vdW-DF-C09 gives hcp Ni in #194 a N(E) within ~0.4 eV of E$_{F}$ of 1.673 states/eV per atom, a degree of spin polarisation around E$_{F}$ of -66.67 % and a highest spin moment of any atom of 0.604 μ_B. In the lab, Ni (Fm-3m) shows an ordered moment of 0.6 μB (for Ni, reduced to saturation at 0 K).
DFT-r2SCAN predicts that a bismuth dopant on a titanium site (BiTi) in orthorhombic CHfN$_{2}$Ti$_{2}$ in #71 (10% Bi) has a N(E) within ~0.4 eV of E$_{F}$ of 0.312 states/eV per atom.
vdW-DF-cx predicts that CaHg in Cmmm (under +1% of biaxial strain in the (110) plane) has a N(E) within ~0.4 eV of E$_{F}$ of 0.599 states/eV per atom.
rev-vdW-DF2 gives a neutral selenium vacancy (VSe) in orthorhombic PdSe$_{2}$ in #61 (24-atom cell) a N(E) within ~0.4 eV of E$_{F}$ of 0.593 states/eV per atom.
DFT (LDA) gives a neutral O interstitial in α-Ti in P63/mmc (36-atom cell) a N(E) within ~0.4 eV of E$_{F}$ of 1.304 states/eV per atom.
DFT-r2SCAN predicts that a palladium dopant on a gold site (PdAu) in tetragonal AuSi$_{3}$Sr in #107 (under +0.75% of biaxial strain in the (001) plane (on the ordered crystal's own axes), 1 in 9) has a N(E) within ~0.4 eV of E$_{F}$ of 0.249 states/eV per atom.
RPBE gives rhombohedral InO$_{3}$Ti in #161 a N(E) within ~0.4 eV of E$_{F}$ of 0.473 states/eV per atom, a degree of spin polarisation around E$_{F}$ of 60.86 % and a highest spin moment of any atom of 0.591 μ_B.
DFT-PBE predicts that cubic CdCr$_{6}$Ge in #200 has a N(E) within ~0.4 eV of E$_{F}$ of 0.758 states/eV per atom.
DFT-PBEsol predicts that orthorhombic C$_{2}$Hf$_{2}$N$_{3}$NbTi$_{2}$ in #44 has a N(E) within ~0.4 eV of E$_{F}$ of 0.334 states/eV per atom and a formation energy referenced to the Imm2 phases of Hf$_{2}$Ti$_{2}$NbN$_{5}$ and Hf$_{2}$Ti$_{2}$NbC$_{5}$ of -52.74 meV atom⁻¹.
GFN1-xTB (tight binding) gives a neutral germanium vacancy (VGe) (site 6 of 7) in monoclinic ordered Si$_{0.125}$Ge$_{0.875}$ in #8 (32-atom cell) a N(E) within ~0.4 eV of E$_{F}$ of 0.255 states/eV per atom.
DFT-PBEsol gives tetragonal BiLi$_{2}$Mg in #123 a N(E) within ~0.4 eV of E$_{F}$ of 0.241 states/eV per atom, a shear modulus (VRH average) of 28.61 GPa, a Young's modulus (Voigt–Reuss–Hill average) of 66.88 GPa, an elastic stiffness c11 of 82.86 GPa, an elastic stiffness c12 of 18.63 GPa and an elastic stiffness c13 of 11.77 GPa.
DFT-r2SCAN predicts that monoclinic CHf$_{2}$N$_{3}$Zr$_{2}$ in #12 has a N(E) within ~0.4 eV of E$_{F}$ of 0.272 states/eV per atom.
DFT-PBE predicts that hexagonal Na$_{2}$O$_{4}$TaZn in #187 (remark: doubtful) has a N(E) within ~0.4 eV of E$_{F}$ of 0.124 states/eV per atom.
DFT-r2SCAN predicts that monoclinic Al$_{7}$Cu in #12 has a N(E) within ~0.4 eV of E$_{F}$ of 0.352 states/eV per atom.
rSCAN gives a sulfur dopant on a nitrogen site (SN) (site 2 of 3) in monoclinic CHf$_{3}$N$_{2}$ in #10 (1 in 8) a N(E) within ~0.4 eV of E$_{F}$ of 0.257 states/eV per atom.
DFT-PBE predicts that a two-dimensional (2D) nanosheet of LaLu$_{3}$Te$_{12}$ (remark: doubtful) has a N(E) within ~0.4 eV of E$_{F}$ of 0.269 states/eV per atom.
DFT (LDA) gives a tin dopant on a gallium site (SnGa) (site 2 of 6) in trigonal AsGa$_{6}$N$_{5}$ in #156 (5.56% Sn) a N(E) within ~0.4 eV of E$_{F}$ of 0.105 states/eV per atom.
rVV10 predicts that a substitutional lithium atom (LiCu) in fcc Cu (1 in 27) has a N(E) within ~0.4 eV of E$_{F}$ of 0.288 states/eV per atom.
DFT-r2SCAN predicts that a zirconium dopant on a hafnium site (ZrHf) in orthorhombic HfNTi in #65 (1 in 8) has a N(E) within ~0.4 eV of E$_{F}$ of 0.434 states/eV per atom.
optB88-vdW gives Sb substituting for S (next to 2 Nb and 1 W) in NbWS2Se2 in Cm (1 in 12) (remark: doubtful: the average over energy may be far from the value at the Fermi level itself, and can even change the other way) a N(E) within ~0.4 eV of E$_{F}$ of 0.437 states/eV per atom.
DFT-r2SCAN gives a gallium dopant on a platinum site (GaPt) in trigonal FeNiPt in #156 (25% Ga) a N(E) within ~0.4 eV of E$_{F}$ of 0.734 states/eV per atom, a degree of spin polarisation around E$_{F}$ of -63.92 %, a total magnetization of the cell of 15.59 μ_B and a highest spin moment of any atom of 3.068 μ_B.
SCAN predicts that a neutral native selenium interstitial (Se$_{\mathrm{i}}$) in rhombohedral CdSeSnTe in #160 (28-atom cell) has a N(E) within ~0.4 eV of E$_{F}$ of 0.110 states/eV per atom.
vdW-DF2 predicts that Li substituting for Ag in Mg2PdAg in P4/mmm (1 in 8) has a N(E) within ~0.4 eV of E$_{F}$ of 0.346 states/eV per atom.
DFT-r2SCAN predicts that cubic MnTe$_{2}$ in #205 (remark: not the ground state) has a N(E) within ~0.4 eV of E$_{F}$ of 0.573 states/eV per atom, a degree of spin polarisation around E$_{F}$ of -20.58 % and a highest spin moment of any atom of 3.261 μ_B. Measurements on MnTe2 (Pa-3) find an ordered moment of 4.28 μB (for Mn, at 4 K).
DFT-PBEsol gives hexagonal GaMnPt in #194 a N(E) within ~0.4 eV of E$_{F}$ of 0.557 states/eV per atom, a degree of spin polarisation around E$_{F}$ of -29.46 % and a highest spin moment of any atom of 3.282 μ_B.
DFT-r2SCAN predicts that ZrVP in Pnma has a N(E) within ~0.4 eV of E$_{F}$ of 0.446 states/eV per atom.
SCAN predicts that a palladium dopant on a nickel site (PdNi) in tetragonal NiSi$_{2}$Ti in #123 (25% Pd) has a N(E) within ~0.4 eV of E$_{F}$ of 0.444 states/eV per atom.
optB86b-vdW predicts that rhombohedral Sb$_{2}$V$_{3}$ in #166 has a N(E) within ~0.4 eV of E$_{F}$ of 0.810 states/eV per atom.
DFT-r2SCAN predicts that orthorhombic Co$_{5}$Fe$_{6}$Ni in #65 has a N(E) within ~0.4 eV of E$_{F}$ of 0.617 states/eV per atom, a degree of spin polarisation around E$_{F}$ of -56.78 % and a highest spin moment of any atom of 3.096 μ_B.
DFT-PBE gives a neutral Hf-on-Mg antisite in MgHfOs2C4 in P4mm (32-atom cell) a N(E) within ~0.4 eV of E$_{F}$ of 0.396 states/eV per atom.
DFT-PBEsol gives tetragonal HfN in #139 (under +0.75% of biaxial strain in the (001) plane) a N(E) within ~0.4 eV of E$_{F}$ of 0.305 states/eV per atom.
DFT-PBE predicts that the (010) surface of monoclinic RhSi in #14 (6.9 Å film) has a N(E) within ~0.4 eV of E$_{F}$ of 0.378 states/eV per atom.